DFT results

crystal & symmetry & system & experiment & functional & remark & calculated min. direct gap [eV] \\
\hline
C10H7F2N3O & P-1 & at 1 GPa & - & HSE03 & - & 4.038 \\
monoclinic CdAg$_{2}$SiSSe$_{3}$ & Cm, No. 8 & - & - & LDA & - & 0.481 \\
monoclinic HfZrTiS₃Se₃ & Cm & - & - & r²SCAN+D3(BJ) & - & 0.557 \\
rhombohedral ordered In$_{0.75}$Ga$_{0.25}$Te$_{0.5}$Se$_{0.5}$ & R3m, No. 160 & - & - & PBEsol+D3(BJ) & doubtful: the gap is so narrow that the bands may be crossed or inverted & 0.238 \\
cubic calcium fluorotitanate (CaTiF$_{6}$) & Fm-3m, No. 225 & fixed CaWF$_{6}$ cell & - & HSE06 & - & 6.841 \\
PbMgSe2 & Pmmn & +4.5% shear strain between [010] and [100] & - & mBEEF & - & 1.689 \\
orthorhombic strontium pyrotantalate (Sr$_{2}$Ta$_{2}$O$_{7}$) & Cmcm, No. 63 & - & band gap 4.5 eV & r2SCAN & - & 3.420 \\
trigonal Pb$_{3}$P$_{2}$Se$_{6}$ & P-3, No. 147 & ε_[1-100] = -1%, uniaxial & - & r2SCAN & - & 1.550 \\
RbLi₂YCl₆ & R3̄ & on the lattice of RbLi2BiCl6 & - & DD-RSH-CAM & - & 9.069 \\
cubic CdLa$_{2}$S$_{4}$ & Fd-3m, No. 227 & - & CdLa2S4 (alloy, I-43d): band gap 2.6 eV (300 K, optical) & HSE06 & - & 1.931 \\
tetragonal Ga$_{3}$PAs$_{2}$ & I-4m2, No. 119 & - & - & GW (G₀W₀@r²SCAN) & - & 1.971 \\
Ge2SnO4 & C2/m & - & - & HSE06 & - & 3.370 \\